| compound | space group | system | functional | remark | magnetic moment [μB per atom] | experiment |
|---|---|---|---|---|---|---|
| BaFeO3 | Pm-3m | ε_biax = -0.75% in the (001) plane | HSE06 | - | 0.8 | unstrained BaFeO3 (cubic perovskite, Pm-3m): saturation moment per atom = 0.7 μB (powder, in a saturating field, magnetisation) |
| Au2CrO2 | P-3m1 | -1% biaxial strain in the (0001) plane | PBEsol | doubtful: the k-mesh, or the interpolation on it, may be too coarse | 0.5 | - |